Computed values

Task: estimate the r2SCAN result for rhombohedral CuGeAsSe (R3m).
Answer: bulk modulus B 70 GPa

Q: What does LDA give for cubic AcTe (Fm-3m)?
A: The volume is 35.2 Å³/atom.

Q: What does r2SCAN, harmonic give for orthorhombic MgFeIr (Cmcm)?
A: The min. optical phonon freq. at Γ (DFT-r2SCAN, neg. if imag.) is 78 cm⁻¹, the r2SCAN frequency of the highest-lying Γ phonon before the LO-TO correction is 335 cm⁻¹, the lowest r2SCAN vibrational frequency among modes that double the unit cell (negative for an imaginary mode) is 45 cm⁻¹, the r²SCAN minimum phonon frequency (negative if imaginary, otherwise set to 0) is 0 cm⁻¹, the highest lattice vibrational frequency from the r2SCAN meta-GGA is 343 cm⁻¹ and the r²SCAN mean phonon frequency is 187 cm⁻¹.

Task: estimate the r2SCAN result for the monoclinic Mo6Fe3NiN2(100) surface (P2_1).
Answer: γ_surf 2.90 J m-2

Task: estimate the HSE06 result for monoclinic Pb2CdTeO6 (P2_1/c).
Answer: calculated electronic band gap 3.29 eV

Q: What does r2SCAN give for monoclinic Ga3SiCN3 (Pm)?
A: The ρ is 5.47 g cm⁻³, the formation energy ΔEcp relative to the most competing phases is 58 meV atom⁻¹ and the atomization energy per atom is 4.97 eV/atom.

Task: estimate the r2SCAN+rVV10 result for olivine-type Mn2SiS4 (Pnma).
Answer: volume 19.4 Å³/atom
Experimentally, it has a volume of 20.00 Å³/atom (diffraction).

Task: estimate the r2SCAN for the defects, against the other code's G0W0 band edges result for orthorhombic SrSc2O4 (Cmcm).
Answer: p-type pinning level above the G0W0 valence band edge 1.17 eV and n-type doping limit below the G0W0 CBM -0.44 eV

Task: estimate the r2SCAN+rVV10 result for orthorhombic YAlC (Cmcm).
Answer: ρ 4.35 g cm⁻³, formation energy ΔEcp relative to the most competing phases 5 meV atom⁻¹, atomization energy per atom 5.80 eV/atom and total density of states (TDOS) at EF 0.12 per eV per atom

Task: estimate the r2SCAN result for the orthorhombic ZnAlAsS(010) surface (Pmn2_1).
Answer: γ_surf 0.45 J m-2

Q: What does r2SCAN give for orthorhombic Ca5Nb5O17 (Pnnm)?
A: The bulk modulus B is 124 GPa.

Task: estimate the RPBE result for the tetragonal Mn7ZnN2(001) surface (P4/mmm).
Answer: RPBE ΔE_ads(*H) -0.13 eV